{"formula": "SnZrF6", "sg": "R-3", "lab value": "SnZrF6 (P2/c): volume = 13.83 Å³/atom (295 K, diffraction)", "xc": "r2SCAN meta-GGA", "volume [Å³ per atom]": 20.8}
{"formula": "MgHg2Te3", "sg": "Cc", "xc": "HSE06+D3", "theoretical least direct gap [eV]": 1.19, "theoretical band gap with spin-orbit coupling [eV]": 0.90, "density [g/cm³]": 6.79, "energy above competing phases [meV/atom]": 33}
{"formula": "W17O47", "sg": "P2/m", "xc": "r2SCAN+U+rVV10", "shear modulus [GPa]": 87, "Young's modulus [GPa]": 224}
{"formula": "As4Se3", "sg": "Pnma", "xc": "CCSD(T) on pairs of molecules (with Hartree-Fock, MP2 and D4 for the rest)", "lattice energy by CCSD(T) [kJ/mol]": 126}
{"formula": "Hf3Ba2S8", "sg": "C2/m", "xc": "G0W0 with spin-orbit coupling", "theoretical band gap [eV]": 3.11}
{"formula": "NbPr2LiO6", "sg": "P2_1/c", "xc": "HSE06 hybrid DFT", "remark": "4f levels left out", "theoretical band gap [eV]": 5.03}
{"formula": "Al2S3", "sg": "Cc", "lab value": "Al2S3 (P61): cohesive energy = 4.59 eV per atom (heats of formation); Al2S3 (hexagonal, P63mc): density = 2.37 g/cm³", "xc": "r2SCAN meta-GGA", "density [g/cm³]": 2.30, "energy above competing phases [meV/atom]": 6, "cohesive energy [eV/atom]": 4.44}
{"formula": "Zr5AuSb3", "sg": "P63/mcm", "case": "(10-10) surface", "xc": "RPBE", "adsorption energy of H by RPBE [eV]": -1.02}
{"formula": "AuCd-type IrMo", "case": "dilute Sr solute", "xc": "r2SCAN meta-GGA", "heat of solution of Sr on Mo's site [eV]": 4.25, "heat of solution of Sr on Mo's site at saturation [eV]": 4.57, "change of volume by one atom of Sr on Mo's site [Å³]": 10.7}
{"formula": "Zn2GeTe4", "sg": "I-4", "xc": "the study of doping limits (r2SCAN, against HSE06's band edges)", "p-type doping limit above the valence-band top [eV]": 0.10, "n-type doping limit below the conduction-band bottom [eV]": 0.04}
{"formula": "AlCa3N3", "sg": "P2_1/c", "xc": "an estimate of Eu²⁺'s light (r2SCAN+U ΔSCF and a learned potential's force constants, scaled to measurement)", "estimated energy of Eu²⁺'s 5d-4f emission [eV]": 1.30}
{"formula": "Fe3MnSi4", "sg": "R3", "xc": "r2SCAN meta-GGA", "shear modulus [GPa]": 115, "Young's modulus [GPa]": 292}
{"formula": "RuMg3Pr", "sg": "P2_1/m", "case": "no spin", "xc": "r2SCAN meta-GGA", "remark": "4f levels left out", "theoretical band gap [eV]": 0.00}
{"formula": "K2Cu2SnTe4", "sg": "Fmm2", "xc": "r2SCAN+rVV10", "bulk modulus [GPa]": 28}
{"formula": "VBi8Si7O28", "sg": "P1", "xc": "HSE06 hybrid DFT", "theoretical band gap [eV]": 2.73}
{"formula": "mitrofanovite Pt3Te4", "xc": "r2SCAN+D4", "density [g/cm³]": 10.92, "energy above competing phases [meV/atom]": -6, "states at Fermi level [per eV per atom]": 0.29}
{"formula": "Cs3HTe2", "sg": "P2_1/c", "case": "(11-1) surface", "xc": "r2SCAN+rVV10", "surface energy [J/m²]": 0.26}
{"formula": "In2Ag3", "sg": "P-3m1", "case": "(01-11) surface", "xc": "r2SCAN meta-GGA", "work function [eV]": 4.22}
{"formula": "Ga5AgSe8", "sg": "P-42m", "xc": "DD-RSH-CAM with spin-orbit coupling", "theoretical excess of the least direct gap over the band gap by DD-RSH-CAM [eV]": 0.16}
{"formula": "In4Ir2Gd3", "sg": "P-6", "xc": "r2SCAN meta-GGA", "magnetic moment [μB per atom]": 2.42}
{"formula": "Mn2In2O7", "sg": "Fd-3m", "xc": "r2SCAN meta-GGA", "volume [Å³ per atom]": 10.4}
{"formula": "RhRu5", "sg": "Cm", "case": "pH: 0", "xc": "a Pourbaix diagram (r2SCAN, with tabulated energies of ions and oxides)", "driving force to decompose in water at pH 0 and 0.34 V [eV per atom]": 0.01, "share of its atoms other than O and H that dissolve or leave as gas at pH 0 and 0.34 V [%]": 0.00, "volume of the solids with oxygen that it turns into at pH 0 and 0.34 V, over its own": 0.0}
{"formula": "InPd2", "sg": "Pnma", "case": "(013) surface", "xc": "r2SCAN meta-GGA", "surface energy [J/m²]": 1.22}
{"formula": "Mn3Sc2Si", "sg": "P6_3/mmc", "case": "no spin", "xc": "r2SCAN meta-GGA", "bulk modulus [GPa]": 169}